Computed values

monoclinic Tl3In2Cl2Br3 in Cm, (001) biaxial strain, ε = +2.4% by r2SCAN meta-GGA -> theoretical smallest direct gap 2.021 eV
cubic GaP in Pa-3, in the GaAs lattice by HSE06 hybrid DFT -> theoretical smallest direct gap 0.586 eV; vs experimental value: unstrained GaP (F-43m): smallest direct gap = 2.9 eV (300 K)
monoclinic AlB2N3 in Cm, uniaxially strained by -3% along [100], zero transverse strain by r2SCAN+rVV10 -> theoretical smallest direct gap 3.910 eV
ceria (CeO2) in Fm-3m by Hartree-Fock -> theoretical smallest direct gap 14.26 eV; vs experimental value: smallest direct gap = 3.37 eV (fluorite, powder, diffuse reflectance)
monoclinic ordered Zn0.2Cd0.8S0.2Se0.2Te0.6 in Cm by HSE06 hybrid DFT -> theoretical smallest direct gap 1.274 eV
hexagonal ordered CdS0.5Se0.5 in P63mc by evGW@r2SCAN (remark: doubtful: differences from other cells or methods may come from unequal k-meshes, smearings or other settings) -> theoretical smallest direct gap 1.804 eV
trigonal Be3CdZn2Se6 in P3m1 by evGW0@PBEsol -> theoretical smallest direct gap 2.491 eV
monoclinic LaAlTe2 in Pm, uniaxial [001] strain of -3.6% by evGW@r2SCAN -> theoretical smallest direct gap 0.871 eV
MgZnO2 in R3m, at 10 GPa by HSE06 hybrid DFT -> theoretical smallest direct gap 3.597 eV; vs experimental value: MgZnO2 (alloy, P63mc): band gap = 4.5 eV (film)
rhombohedral ordered In0.6Al0.4As in R3m, uniaxial [0001] strain of +3% by evGW0@r2SCAN -> theoretical smallest direct gap 0.822 eV
hexagonal YSH in P-6m2 by DD-r2SCANH -> theoretical smallest direct gap 3.400 eV
zinc blende AlN, uniaxial [111] strain of +0.75% by GLLB-SC -> theoretical smallest direct gap 6.332 eV; vs experimental value: AlN (F-43m): smallest direct gap = 5.93 eV (film, spectroscopic ellipsometry)